* Sn3AuSb (P2_1/c): HSE (remark: doubtful: it includes the strain energy of another functional's geometry) formation energy per atom 0.05 eV/atom
* rhombohedral lanthanum orthoferrite: r²SCAN formation energy per atom -2.77 eV/atom [experiment: LaFeO3 (Pnma): formation enthalpy -1374 kJ/mol, or -2.848 eV/atom (298 K)]
* ZrHfS3Se (Cm): rev-vdW-DF2 formation energy per atom -1.63 eV/atom
* AuPS2 (Pm): r²SCAN (remark: doubtful: it includes the strain energy of another functional's geometry) formation energy per atom -0.17 eV/atom
* antiperovskite SnSr3O: vdW-DF-cx (remark: doubtful: it includes the strain energy of another functional's geometry) formation energy per atom -1.65 eV/atom
* AlGaZnO4 (Imma): BLYP (remark: doubtful: it includes the strain energy of another functional's geometry) formation energy per atom -2.21 eV/atom
* LaScNi2Si2 (P-3m1): PET-OMat-S (machine-learned potential) formation energy per atom -0.81 eV/atom
* Ru3OsTi2Si2 (Pn-3m): r²SCAN formation energy per atom -0.91 eV/atom
* TaSnPt2Se8 (Pm), sheet, 1 layer: optPBE-vdW formation energy per atom -0.36 eV/atom
* GaNiFeNb (I-4m2): PET-OMat-S (machine-learned potential) formation energy per atom -0.23 eV/atom
* BiIn5Au6 (R32): TM (remark: doubtful: it includes the strain energy of another functional's geometry) formation energy per atom -0.13 eV/atom
* Ti2Si (I4/mcm): PET-MAD-S 1.6 (machine-learned potential) formation energy per atom -0.71 eV/atom
* hexagonal RuScSi: GGA-PBEsol formation energy per atom -0.95 eV/atom
* La8SiGe7 (Cm): PET-MAD-S 1.6 (machine-learned potential) formation energy per atom -0.91 eV/atom
* GaNb3C (Cmcm): WC (remark: doubtful: it includes the strain energy of another functional's geometry) formation energy per atom -0.56 eV/atom
* BiInS (C2/m): PET-OMat-S+D3(BJ) (machine-learned potential) formation energy per atom -0.35 eV/atom